First-principles data

Formula, Space group, Case, Functional, Remark, Calculated smallest valence-to-conduction band gap at the same k-point [eV], expt.
SrLaGaO4(100) surface, I4mm, thickness t = 9.6 Å, GGA-PBEsol, -, 2.636, -
GeSi5(100) surface, Imm2, "hydrogen-terminated film, 5.8 Å thick", HSEsol, -, 2.143, -
InAl4P3As2(100) surface, Imm2, thickness t = 6.0 Å, GGA-PBEsol, -, 0.559, -
In2BAlN4, I-4, -, PBE0+D4, -, 3.334, -
ZrGeTe4, Cmc21, -, GLLB-SC, -, 0.504, -
r-BN, -, -, HSE06@PBE, -, 6.118, "BN (hexagonal (h-BN), P63/mmc): smallest direct gap 6.45 eV (film, doped, 300 K, photocurrent excitation spectroscopy)"
PbSnO2, Pmma, -, HSE06@PBE, -, 0.890, -
BGaAlP3, Imm2, "(010) surface, 7.2 Å film", GGA-PBEsol, doubtful: the gap is so narrow that the bands may be crossed or inverted, 0.856, -
ZnSnO3(100) surface, C2/m, thickness t = 19.0 Å, HSE06@PBE, -, 2.266, "bulk ZnSnO3 (R-3): band gap 3.7 eV (powder, optical absorption)"
ordered Cd0.5Zn0.5O(11-20) surface, P3m1, thickness t = 5.1 Å, GGA-PBEsol, -, 1.133, -
4H-SiC(10-10) surface, -, "hydrogen-terminated film, 10.7 Å thick", HSE03, -, 3.328, "bulk SiC (cubic, F-43m): smallest direct gap 6.0 eV (300 K)"
WTeSe, C2/m, -, HSE06@PBE, -, 1.454, -
ordered InSe0.75S0.25, Cm, "nanosheet, 2L", LDA, -, 1.102, -
hexagonal Rb3Sb, P63/mmc, "(0001) surface, 22.3 Å film", r²SCAN+D4, -, 0.703, "bulk Rb3Sb (β, Fm-3m): band gap 1.0 eV"
Y2Sc2InN5, I4/mmm, "(110) surface, 9.5 Å film", GGA-PBE, -, 0.444, -
Zn3S2Se(010) surface, Imm2, thickness t = 11.6 Å, r²SCAN, -, 2.524, -